GGA-PBEsol predicts that TiTa [P3m1] (under 3 GPa) has a change in volume of -1.809 %. GFN1-xTB (tight binding) predicts that TaW3S8 [Pmm2] has a lowest optical phonon at the zone centre (negative if imaginary) of 20.88 cm⁻¹. GGA-PBEsol predicts that InGaAlSb3 [Imm2] (-2% isotropic strain within the (100) plane) has a lowest optical phonon at the zone centre (negative if imaginary) of 35.84 cm⁻¹. r2SCAN+rVV10 gives Sn2CGe [P-6m2] a formation energy of 1.23 eV/atom. r²SCAN gives Sc4Al3N7 [R-3m] (+2% isotropic strain within the (0001) plane) a hole mass (harmonic mean over directions) of 0.450 m_e, an energy relative to the unstrained cell of 13.36 meV/atom and a mean in-plane stress, positive in tension of 10.58 GPa. rigid-ion Morse (force field) predicts that high-temperature clinoenstatite (MgSiO3) [C2/c] (under uniaxial strain of +2% in the [010] direction) has a volume of 11.2 Å³/atom. When unstrained MgSiO3 (Pbca) is measured, the volume is 10.43 Å³/atom (diffraction). AM05 predicts that TaN [P63/mmc] (remark: doubtful) has a mean Fermi velocity of 4.910 10⁵ m/s. r²SCAN gives ordered Ge1.5Si1.5N4 [Cc] (under 5 GPa) an electron effective mass of 0.40 m_e.